First-principles data

K2CO3 (P21/m) | DFT (PBEsol) | V/N: 16 Å³/atom; vs lab value: K2CO3 (P21/c): volume 15.66 Å³/atom (diffraction)
Hf6RuTeSe (P-6) | DFT (PBEsol) | density of states within about 0.2 eV of the Fermi energy: 0.586 states/eV per atom
C20H16Br4FeS8Se8 (P-1, no. 2), -2.4% biaxial strain in (010), no Poisson relaxation | r2SCAN+D3(BJ) | magnetic moment: 0.1 μB per atom
Ag2STe2 (C2/m, no. 12), ε_[010] = +3%, uniaxial | TASK | computed VBM–CBM gap: 0.0 eV
dimorphite (As4S3) (Pnma, no. 62), -1% (001) biaxial strain | SCAN | hole eff. mass (directional harmonic avg.): 1.712 m₀
D019 MoCo3 (P63/mmc) | HISS | density of states within about 0.2 eV of the Fermi energy: 0.365 states/eV per atom | spin polarization near EF: 12.80 % | highest spin moment of any atom: 1.923 μB
La2LuNiAl3Ge2 (Amm2) | PBEsol+DMFT | largest lasting magnetic moment of any d shell in the paramagnetic regime: 0.081 μB | max. instantaneous d moment: 1.012 μB | mass enhancement factor: 1.071
Mn3Sn (P63/mmc), at 6 GPa | MACE-MPA-0 (machine-learned potential) | V/N: 13 Å³/atom
YVO4 (I41/amd) | LDA+U | hole eff. mass (directional harmonic avg.): 4.088 m₀
BrLiO2 (P4_2/ncm, no. 138), -1.2% (001) biaxial strain | rev-vdW-DF2 | strain energy per atom: 0.660 meV per atom | mean in-plane normal stress in the tension-positive convention: -0.551 GPa
C9H11NO3 (P1), at 1 GPa | optPBE-vdW | computed VBM–CBM gap: 3.4 eV
anticotunnite GeMg2, -0.8% (001) biaxial strain | DFT (r2SCAN) | density of states within about 0.4 eV of the Fermi energy: 0.152 states/eV per atom | strain energy per atom: 1.110 meV per atom | mean in-plane normal stress in the tension-positive convention: -1.049 GPa